DFT results

ZrHfSe4 (space group P-3m1) by PBE+D3(BJ) → density 6.680 g/cm³, mean distance to the nearest neighbour 2.676 Å, lattice constant a 3.725 Å, lattice constant c 24.23 Å, mean distance from the Hf site to its 6 nearest neighbours 2.669 Å
tetragonal Mn2Sb (space group P4/nmm) by DFT (r2SCAN) → net magnetic moment 0.0 μB/atom; vs experiment: saturation moment per atom = 0.627 μB (0 K, absolute saturation)
InGaBiBr (space group P63mc) by HSE06@PBE (remark: doubtful: the step to a band edge, which was taken from another method's bands, may not hold here) → calculated band gap 0.2 eV
HfSi5N8 (space group R-3m) by GFN1-xTB (tight binding) → lowest optical phonon at the zone centre (negative if imaginary) 136.6 cm⁻¹
tetragonal BiOCl (space group P4/nmm), under 8 GPa pressure by PBE+D3(BJ) → calculated smallest direct gap 2.984 eV; vs experiment: BiOCl (P4/nmm) at ambient pressure: smallest direct gap = 3.5 eV (298 K, optical absorption)
ordered NbAs0.5P0.5 (space group Cc), +1.6% isotropic strain within the (001) plane by DFT-PBEsol → energy relative to the unstrained cell 8.507 meV/atom, mean in-plane stress, positive in tension 5.522 GPa
BaSnO3 (space group Cmmm), lattice fixed to that of PbSnO3 by HSE06@PBE → calculated band gap 2.3 eV; vs experiment: unstrained BaSnO3 (perovskite, Pm-3m): band gap = 3.1 eV
CdI2-type MgBr2 by DFT (r2SCAN) → calculated band gap 5.1 eV; vs experiment: band gap = 8.2 eV
SnZnO2 (space group P4mm) by PBE+D3(BJ) → lattice constant a 3.884 Å, lattice constant c 4.441 Å, density 5.357 g/cm³, mean distance to the nearest neighbour 2.073 Å
ZrWTe8 (space group P422) by DFT-PBE → lowest optical phonon at the zone centre (negative if imaginary) 54.76 cm⁻¹
cubic Laves phase CaNi2 by DFT (r2SCAN) → density of states within about 0.2 eV of the Fermi level 0.862 states/eV per atom, shear modulus (Hill average) 43.52 GPa, Young's modulus (Hill average) 114.2 GPa, elastic constant C11 148.8 GPa, elastic constant C12 77.77 GPa, elastic constant C44 49.88 GPa
GeHf3O8 (space group Cmmm) by MACE-MPA-0 (machine-learned potential) → formation energy -3.2 eV/atom
ordered Ba0.5Sr0.5ZrO3 (space group P4/mmm), +2.4% isotropic strain within the (001) plane by DFT-PBEsol → mean electron effective mass 0.50 m_e
CuAu-ordered Ga0.5Al0.5N by PET-OMAD-S (machine-learned potential) → volume 11 Å³/atom
NaPtInPb (space group F-43m) by DFT-PBEsol → density of states within about 0.2 eV of the Fermi level 0.343 states/eV per atom, mean Fermi velocity 8.667 10⁵ m/s
HfSi3O8 (space group P2), +1.5% (001) biaxial strain, out-of-plane dimension fixed by HSE06@PBE → calculated band gap 6.3 eV
orthorhombic MgGeN2 (space group Pna21), -1% isotropic strain within the (001) plane by DFT (LDA) → lattice constant a 5.405 Å, lattice constant b 6.500 Å, lattice constant c 5.169 Å, density 4.570 g/cm³, mean distance to the nearest neighbour 1.891 Å, shortest distance from N to its first shell of neighbours 1.837 Å; vs experiment: MgGeN2 (Pna21): a = 5.502, b = 6.625, c = 5.184 Å (293 K, powder XRD, on the paper's own axes); unstrained MgGeN2 (Pna21): density = 4.41 g/cm³ (X-ray density, X-ray powder diffraction)
HfTaTiO6 (space group Imm2) by r2SCAN+rVV10 (remark: doubtful: the run may have ended in a false, metastable or unconverged electronic or spin state) → density of states within about 0.2 eV of the Fermi level 0.507 states/eV per atom
pseudocubic CdIn2Se4, -1.2% [100] uniaxial strain by PBE0 → calculated smallest direct gap 2.469 eV; vs experiment: unstrained CdIn2Se4 (α, P-42m): smallest direct gap = 1.64 eV (optical absorption)
MoReS4, two-dimensional crystal, in-plane strain: +6%, biaxial by DFT (r2SCAN) → mean distance to the nearest neighbour 2.415 Å, height between the outermost atoms 2.938 Å, shortest distance from Mo to its first shell of neighbours 2.441 Å, longest distance from Mo to its first shell of neighbours 2.463 Å
CaZnAsI (space group R3m) by HSE06@PBE → calculated smallest direct gap 1.829 eV
InN, +2% isotropic strain within the (0001) plane by MACE-MPA-0 (machine-learned potential) → volume 17 Å³/atom; vs experiment: unstrained InN (P63mc): volume = 15.39 Å³/atom (diffraction)
W3Ti2Al4 (space group C222) by MACE-MPA-0 (machine-learned potential) (remark: without LO-TO splitting) → highest zone-center phonon frequency 317 cm-1
MgCo6Si6 (space group P6/mmm) by PET-OMat-S (machine-learned potential) → shear modulus (Hill average) 105.4 GPa, Young's modulus (Hill average) 265.5 GPa, elastic constant C11 305.2 GPa, elastic constant C12 104.7 GPa, elastic constant C13 97.86 GPa, elastic constant C33 467.6 GPa
Cd6Se5Te (space group R3) by DFT-PBEsol → volume 29 Å³/atom
Ca3CdF8 (space group Cmmm), -3% [001] uniaxial strain by DFT-PBE → volume 14 Å³/atom
Ba4PbZr5O15 (space group Cmmm) by DFT (r2SCAN) → volume 15 Å³/atom
bcc Ni by WC → density of states within about 0.2 eV of the Fermi level 1.691 states/eV per atom, mean Fermi velocity 2.705 10⁵ m/s, spin polarisation near the Fermi level -51.57 %, largest spin moment on one atom 0.515 μB; vs experiment: Ni (Fm-3m): ordered moment = 0.62 μB (for Ni, neutron scattering)
Rb2MnF6 (space group Fm-3m) by DFT-PBEsol → volume 17 Å³/atom; vs experiment: volume = 16.64 Å³/atom (diffraction)
Fe5Pt3Ni2 (space group P4/mmm), -4.5% biaxial strain in the (100) plane, other dimensions held by DFT-PBEsol → mean distance to the nearest neighbour 2.452 Å, shortest distance from Ni to its first shell of neighbours 2.387 Å, longest distance from Ni to its first shell of neighbours 2.631 Å
HfNbVTiO8 (space group Pmmm) by hybrid DFT (HSE06) → largest spin moment on one atom 1.417 μB
Ag2In2SbF (space group P4mm), under 10 GPa pressure by DFT (r2SCAN) → volume 19 Å³/atom